DFT results

Sr₂Zn₃Sn₆ [Cmcm, no. 63]; r²SCAN; enthalpy of formation: -0.34 eV/atom
NaScZrO₄ [Pmc2₁, no. 26]; r²SCAN; enthalpy of formation: -3.37 eV/atom
Cr23C6 [Fm-3m]; r²SCAN; enthalpy of formation: 0.09 eV/atom; vs measured: formation enthalpy = -327 kJ/mol (298 K)
La₂B₂C₃ [C2/m, no. 12], non-spin-polarized; r²SCAN; enthalpy of formation: -0.41 eV/atom
TiV₂C₂ [R-3m, no. 166]; r²SCAN; enthalpy of formation: -0.74 eV/atom
Li₂GeTeO₆ [R3, no. 146], non-spin-polarized; r²SCAN; enthalpy of formation: -1.68 eV/atom
A15 V₃Pd [Pm-3n, no. 223]; GGA-PBEsol; enthalpy of formation: -0.16 eV/atom
Zn₃(AsO₄)₂·4H₂O [P-1, no. 2]; r2SCAN+rVV10; enthalpy of formation: -1.34 eV/atom
Ba2MgTe3 [Pnma]; SCAN; enthalpy of formation: -1.69 eV/atom
PrPdSn [Pnma, no. 62]; r²SCAN; enthalpy of formation: -0.95 eV/atom
Hg₂Ru₂O₇ pyrochlore; r²SCAN; enthalpy of formation: -0.86 eV/atom
Ti₄TaB₆ [Amm2, no. 38]; r²SCAN; enthalpy of formation: -0.96 eV/atom
kesterite Ag2ZnGeS4 [I-4]; HSE; enthalpy of formation: -0.50 eV/atom; vs measured: Ag2ZnGeS4 (phase not stated): formation enthalpy = -449.2 kJ/mol (298 K)
NaAsF₆ [Fm-3m, no. 225]; r²SCAN; enthalpy of formation: -2.57 eV/atom
Rb₆Au₂Se [R-3m, no. 166]; r2SCAN+rVV10; enthalpy of formation: -0.46 eV/atom
Chevrel phase CeMo₆S₈; r2SCAN+rVV10; enthalpy of formation: -1.10 eV/atom
Rb2KSbF6 [Fm-3m]; r²SCAN; enthalpy of formation: -2.74 eV/atom
Nd₂S₃ [Pnma, no. 62]; HSE06+D3; enthalpy of formation: -2.44 eV/atom; vs measured: formation enthalpy = -1125.5 kJ/mol (orthorhombic, 298 K)
YPaO₄ [I4₁/amd, no. 141]; r²SCAN; enthalpy of formation: -4.02 eV/atom
Mn₂ZnGa [I4/mmm, no. 139]; r²SCAN; enthalpy of formation: -0.16 eV/atom
SrAu₃Ge [P4/nmm, no. 129]; r²SCAN; enthalpy of formation: -0.56 eV/atom
Li3CrO4 [P212121]; r2SCAN+U; enthalpy of formation: -2.17 eV/atom
NiAgBi₂ [P-3m1, no. 164]; r2SCAN+rVV10; enthalpy of formation: 0.04 eV/atom
YPd₁₅Sn₄ [P4/mmm, no. 123]; r²SCAN; enthalpy of formation: -0.57 eV/atom
V3Mo2B6 [Cmmm]; r²SCAN; enthalpy of formation: -0.73 eV/atom
Hf4TiC5 [I4/m]; r²SCAN; enthalpy of formation: -1.03 eV/atom
MgTe₆O₁₃ [R-3, no. 148]; r²SCAN; enthalpy of formation: -1.28 eV/atom; vs measured: formation enthalpy = -2526 kJ/mol (at 298 K, by acid-solution calorimetry)
B20 RhSi; r²SCAN; enthalpy of formation: -0.81 eV/atom; vs measured: formation enthalpy = -122.17 kJ/mol
Hf₃GaN [Pm-3m, no. 221]; r²SCAN; enthalpy of formation: -0.82 eV/atom
Sc₄C₃ [I-43d, no. 220]; r2SCAN+rVV10; enthalpy of formation: -0.67 eV/atom
Ca2H3Br [P-3m1]; r²SCAN; enthalpy of formation: -1.09 eV/atom
La₃YMn₄Si₄ [P4mm, no. 99]; r²SCAN; enthalpy of formation: -0.62 eV/atom